Calculations on PbZnSeTe (P2/m, #10) (on the lattice of PbCdSeTe) with optPBE-vdW yield a theoretical band gap E_g of 0.00 eV. Calculations on copper thiochromite (P2/m, #10) with SCAN yield a density of states within about 0.2 eV of the Fermi energy of 0.437 states/eV per atom and a max. atomic spin moment m_s of 2.849 μ_B. With HISS, we obtain for URuSb2 (P4/nmm, #129) a theoretical band gap E_g of 0.00 eV. With r²SCAN+D3(BJ), we obtain for PbH3BrClF (Pnma) a first-shell H bond distance (max.) of 1.742 angstrom. Calculations on MnSn3O8 (R-3m, #166) with rev-vdW-DF2 yield a crystal density of 6.005 g cm⁻³, an avg. NN distance r_NN of 2.010 angstrom, an a of 6.325 angstrom, a cell parameter along the c axis of 12.91 angstrom and a ⟨d_NN⟩ (Sn site, 6-fold coordination) of 2.105 angstrom. Calculations on MoPt3Si5 (P3m1, #156) with DFT-PBEsol yield a volume per atom of 16.1 Å3/atom. With MACE-MPA-0 (machine-learned potential), we obtain for MgLuCu2 (Amm2) a G_Hill of 26.36 GPa, a VRH-averaged elastic modulus E of 69.29 GPa, a total energy with respect to the Fm-3m structure of 41.51 meV/atom, a Voigt-Reuss-Hill Poisson ratio ν_VRH of 0.315, a v_L (polycrystal) of 3.659 km s⁻¹ and a speed of sound (shear waves, polycrystal) of 1.903 km s⁻¹. In the lab, unstrained CoPt3 (Pm-3m) shows an ordered moment of 1.64 μB (for Co, polarized neutron diffraction). With vdW-DF-cx, we obtain for L12 CoPt3 (+2% biaxial strain in the (110) plane) a density of states within about 0.2 eV of the Fermi energy of 1.505 states/eV per atom, an average v_F of 3.011 10⁵ m/s, an electron spin polarization in an energy window around E_F of -43.12 %, a max. atomic spin moment m_s of 1.930 μ_B, a strain energy of 15.78 meV/atom and an average in-plane stress (tensile positive) of 8.673 GPa.